Simulation summary

Calculations on tetragonal ordered Ta₀.₅Nb₀.₅Co₃ in P4/mmm, no. 123 with DFT-PBE yield a lattice parameter a of 3.637 Å, a c-axis length of 7.274 Å, a volumetric mass density of 10.83 g/cc, a mean NN distance of 2.570 Å, a minimum first-shell distance around Ta of 2.572 Å and a largest Ta–ligand distance in the first coordination shell of 2.575 Å. With DFT-PBEsol, we obtain for monoclinic CoGeNiSi in P2₁, no. 4 (+3% uniaxial strain along [010]) a lattice parameter a of 4.473 Å, a unit cell dimension b of 4.633 Å, a c-axis length of 4.476 Å, a volumetric mass density of 7.817 g/cc, a mean NN distance of 2.344 Å and a minimum first-shell distance around Ge of 2.364 Å. Calculations on 2H-silver with DFT-r2SCAN yield a lattice parameter a of 2.911 Å and a volumetric mass density of 10.31 g/cc. In the lab, Ag (P63/mmc) shows a = 2.93, c = 4.79 Å (diffraction). In the lab, Ag (Fm-3m) shows a density of 10.53 g/cm³ (polycrystal, rod). With PBE+D3(BJ), we obtain for trigonal Ga₃InSe₂Te₂ in P3m1, no. 156 (-1.5% biaxial strain in the (0001) plane) a lattice parameter a of 3.933 Å, a c-axis length of 16.51 Å, a volumetric mass density of 5.535 g/cc, a mean NN distance of 2.573 Å, a minimum first-shell distance around Ga of 2.453 Å and a largest Ga–ligand distance in the first coordination shell of 2.642 Å.